crystal, symmetry, system, functional, remark, volume [Å³/atom], measured
MoZrSe4, P-6m2, +2% biaxial strain in the (0001) plane, DFT (LDA), -, 21.8, -
TeSO6, R-3, P = 4.5 GPa, TPSS, -, 9.5, -
BaMnSb2, I4/mmm, -0.5% biaxial strain in the (001) plane, DFT-PBE, -, 30.3, unstrained BaMnSb2 (I4/mmm): volume = 31.22 Å³/atom (diffraction)
C15 TaV2, -, -, DFT-PBE, -, 15.2, volume = 15.29 Å³/atom (diffraction)
wurtzite MgO, -, -, DFT (r2SCAN), doubtful, 11.7, "MgO (Fm-3m): volume = 9.31 Å³/atom (296 K, diffraction)"
TiRhCu2Al8, P422, -, DFT-PBEsol, -, 15.5, -
intermetallic AuIn4, Ccce, -1.5% biaxial strain parallel to (001), DFT-PBE, -, 25.6, -
monoclinic LaNbO4, -, +1.5% biaxial strain parallel to (001), CHGNet 0.3.0 (machine-learned potential), -, 14.6, unstrained LaNbO4 (C2/c): volume = 13.85 Å³/atom (diffraction)
sodium niobium sulfide (Na3NbS4), P-43m, -, DFT-PBEsol, -, 40.3, -
TiSi3O8, P3m1, -, DFT (r2SCAN), -, 18.6, -
ruthenium nickel silicide (RuNi3Si4), Pm, +1% biaxial strain parallel to (001), GFN1-xTB (tight binding), -, 14.3, -
Sn2GeC, P-4m2, at 2 GPa, PET-OMat-S (machine-learned potential), -, 22.0, -
CuGaPCl, I2_12_12_1, -0.5% biaxial strain parallel to (001), DFT-PBE, -, 21.8, -
tungsten vanadium oxide (WVO4), Cmmm, +1% axial strain in the [010] direction, PET-OMat-S (machine-learned potential), doubtful: it relaxed to a cell whose proportions differ from the given one's by over 8%, 11.5, -
HfSiC2, P63mc, -, PET-MAD-S 1.6+D3(BJ) (machine-learned potential), -, 13.0, -
cubic Li3Bi, Fm-3m, -, DFT (LDA), -, 17.7, -